Calculations on antifluorite potassium telluride with PBEsol yield an a-axis lattice constant of 8.092 Å. Experiment gives it a = 8.152 Å (antifluorite).
With optB86b-vdW, we obtain for tetragonal Au2Ho (space group I4/mmm) an a-axis lattice constant of 3.689 Å and a c-axis length of 8.960 Å. Experimentally, it has a = 3.676, c = 8.934 Å (CaC2 type).
Calculations on LuNi2B2C (space group I4/mmm) with optB88-vdW yield an a-axis lattice constant of 3.470 Å and a c-axis length of 10.552 Å. As measured, it has a = 3.464, c = 10.631 Å (diffraction).
Calculations on AlH3 (space group R-3c) with PBE yield an a-axis lattice constant of 4.486 Å and a c-axis length of 11.841 Å. As measured, AlH3 (R-3c) has a = 4.449, c = 11.804 Å (α).
Calculations on tetragonal Au2Y (space group I4/mmm) with r2SCAN+D3 yield an a-axis lattice constant of 3.699 Å and a c-axis length of 8.981 Å. Measurements on it find a = 3.691, c = 8.959 Å (MoSi2 type).
With BEEF-vdW, we obtain for tetragonal Ba4Ga5LiSe12 (space group P-42_1c) an a-axis lattice constant of 13.936 Å and a c-axis length of 6.629 Å. Experiment gives it a = 13.591, c = 6.515 Å (93 K, diffraction).
With r2SCAN0, we obtain for rhombohedral praseodymium aluminate an a-axis lattice constant of 5.321 Å and a c-axis length of 12.925 Å. In the lab, PrAlO3 (R-3c) shows a = 5.334, c = 12.97 Å.
With BLYP, we obtain for diamond cubic silicon an a-axis lattice constant of 5.533 Å. As measured, it has a = 5.43 Å (diamond, 300 K).